Cd2Nb2O7 (Fd-3m): calculated and measured properties

Density. Calculations give 6.022 g/cm³ with PBE, 6.25 g/cm³ with r2SCAN+rVV10, 6.226 g/cm³ with PBEsol, 6.37 g/cm³ with HSEsol, 6.19 g/cm³ with r²SCAN, 6.22 g/cm³ with HSE06 and 6.24 g/cm³ with r2SCANh. Measurements give 6.28 g/cm³ (cubic, 298 K) and 6.2 g/cm³ (cubic).

Volume. Calculations give 13.1 Å³/atom with PBE, 12.67 Å³/atom with PBEsol, 12.46 Å³/atom with PET-OMAD-S+D3(BJ) (machine-learned potential), 12.64 Å³/atom with r2SCANh, 12.73 Å³/atom with WC, 12.74 Å³/atom with r²SCAN, 13.14 Å³/atom with PET-OMat-S+D3(BJ) (machine-learned potential), 12.69 Å³/atom with HSE06, 12.63 Å³/atom with r2SCAN+rVV10, 12.39 Å³/atom with HSEsol and 13.44 Å³/atom with MACE-MPA-0 (machine-learned potential). Experiment gives 12.67 Å³/atom (diffraction).

Lattice constant a. Calculations give 10.49 Å with PBE, 10.37 Å with PBEsol and 10.39 Å with r²SCAN. Measurements give 10.372 Å (cubic, romeite type) and 10.37 Å (diffraction).